formula & symmetry & system & theory & remark & result & measured \\
\hline
BiTl3Se3 & R3m, No. 160 & - & GGA-PBEsol & - & softest optical mode frequency at q = 0 (negative if unstable) 29.68 cm-1 & - \\
8H-ZnS & P63mc & +1.6% biaxial strain in the (11-20) plane & MACE-MPA-0 (machine-learned potential) & - & atomic volume 20.6 Å³ per atom & unstrained ZnS (8-layer polytype, P63mc): volume = 19.71 Å³/atom (diffraction) \\
Cu4WHf & F-43m, No. 216 & - & HSE06 hybrid DFT & doubtful & ΔE_f 0.22 eV per atom & - \\
ScZnNiIn & F-43m & - & optPBE-vdW & without LO-TO splitting & highest-frequency Γ mode without LO–TO splitting 220 cm-1 & - \\
Sb6S3Se2Te4 & Cm, No. 8 & - & PET-OMat-S+D3(BJ) (machine-learned potential) & - & compression modulus 34 GPa & - \\
ordered GaP0.2As0.8 & I-4, No. 82 & - & HISS & - & compression modulus 83 GPa & - \\
RbF2 & I4/mmm, No. 139 & +3% uniaxial strain along [100], other dimensions held & HSE06 hybrid DFT & - & softest optical mode frequency at q = 0 (negative if unstable) -50.20 cm-1 & - \\
PtAg2F6 & R-3, No. 148 & +1.5% shear strain between [1-100] and [0001] & DD-r2SCANH & - & calculated VBM–CBM gap 6.20 eV & - \\